With PBEsol, we obtain for the zinc indium gallium germanide Zn₂In₂GaGe (space group No. 1) ((001)-plane biaxial strain: +0.8%) an atomic volume of 19.7 Å³ per atom. Calculations on SiTe2 (space group I4/mcm) (at 3 GPa) with r²SCAN yield an atomic volume of 25.2 Å³ per atom. Calculations on In₄PbGe₃Te₄ (space group No. 6) ((001)-plane biaxial strain: +0.75%) with BEEF-vdW yield an atomic volume of 36.4 Å³ per atom. With PBEsol, we obtain for intermetallic TiRh (space group No. 123) an atomic volume of 14.5 Å³ per atom. In experiments on it, the volume is 14.60 Å³/atom (diffraction). With PET-OMat-S (machine-learned potential), we obtain for Mn2FeAl3 (space group P4/mmm) (-2% biaxial strain in the (001) plane) an atomic volume of 12.7 Å³ per atom. Calculations on Ta5Si2C7 (space group R3m) with rev-vdW-DF2 yield an atomic volume of 12.0 Å³ per atom. With rVV10, we obtain for Hf₄NbMoSe₆Te₆ (space group No. 1) an atomic volume of 27.5 Å³ per atom. With SG4, we obtain for ytterbium oxysulfide (space group No. 164) (at 12 GPa) an atomic volume of 14.0 Å³ per atom. Calculations on InAl4PSb4 (space group I-4) with PBEsol yield an atomic volume of 28.1 Å³ per atom. With r²SCAN, we obtain for the barium magnesium silver silicide BaMg₂AgSi (space group No. 107) an atomic volume of 25.1 Å³ per atom. Calculations on AgAu3Hg4S4 (space group P-1) (+1.5% biaxial strain in the (100) plane) with HSE06 yield an atomic volume of 26.7 Å³ per atom. Calculations on In₇GaAs₄Bi₄ (space group No. 6) with PBEsol yield an atomic volume of 32.1 Å³ per atom. With PBEsol, we obtain for AuAs₃O₈ (space group No. 12) an atomic volume of 14.6 Å³ per atom. Calculations on Ti₆RuTeSe (space group No. 190) with r²SCAN yield an atomic volume of 17.0 Å³ per atom. Calculations on Nb2Co2In (space group P4/mbm) with BEEF-vdW yield an atomic volume of 15.6 Å³ per atom. Calculations on 6H-ZnS (space group P63mc) (-1% biaxial strain in the (10-10) plane) with PET-OMat-S (machine-learned potential) yield an atomic volume of 20.0 Å³ per atom. When unstrained ZnS (16-layer polytype, P63mc) is measured, the volume is 19.78 Å³/atom (diffraction). Calculations on La₄AsPTe₂ (space group No. 25) with PBEsol yield an atomic volume of 30.1 Å³ per atom. Calculations on D019 Ti3In (space group P63/mmc) with PBEsol yield an atomic volume of 17.4 Å³ per atom. With PBEsol, we obtain for tetragonal SrTiO3 (space group I4/mcm) (-2% biaxial strain in the (001) plane) an atomic volume of 11.5 Å³ per atom. When unstrained SrTiO3 (I4/mcm) is measured, the volume is 11.84 Å³/atom (diffraction). With mBEEF, we obtain for the magnesium silver aluminum selenide MgAgAlSe₃ (space group No. 8) an atomic volume of 25.4 Å³ per atom. With OFR2, we obtain for Hf2C (space group P-3m1) an atomic volume of 16.2 Å³ per atom. With HSE06+D3, we obtain for Si₂S₃Se (space group No. 1) (P1 atomic arrangement) an atomic volume of 27.2 Å³ per atom. With PBEsol, we obtain for In₆P₄SbAs (space group No. 21) an atomic volume of 27.2 Å³ per atom. With EAM (force field), we obtain for intermetallic CoPt₃ (space group No. 65) an atomic volume of 14.0 Å³ per atom. In experiments on CoPt3 (Pm-3m), the volume is 14.06 Å³/atom (diffraction). With PET-OMAD-S (machine-learned potential), we obtain for lead metastannate (space group No. 167) (at 6 GPa) an atomic volume of 13.0 Å³ per atom. As measured, PbSnO3 (Fd-3m) at ambient pressure has a volume of 15.39 Å³/atom (diffraction). With PET-MAD-S 1.6 (machine-learned potential), we obtain for kesterite Ag₂ZnSiS₄ an atomic volume of 20.8 Å³ per atom. With MACE-MPA-0 (machine-learned potential), we obtain for HAlTeO₅ (space group No. 15) an atomic volume of 12.2 Å³ per atom. Calculations on In3Ga4AlN8 (space group Pm) with LDA yield an atomic volume of 12.5 Å³ per atom. Calculations on the hafnium nickel germanide Hf₈NiGe₃ (space group No. 89) with PBEsol yield an atomic volume of 18.4 Å³ per atom. With r²SCAN, we obtain for V2Cr2C3 (space group C2/m) (+1.5% biaxial strain in the (001) plane) an atomic volume of 9.9 Å³ per atom. With PBEsol, we obtain for the cesium tin bismuth bromide CsSnBiBr₆ (space group No. 149) an atomic volume of 42.8 Å³ per atom. With PET-OMat-S (machine-learned potential), we obtain for the magnesium tin telluride Mg₄SnTe₅ (space group No. 44) an atomic volume of 36.7 Å³ per atom.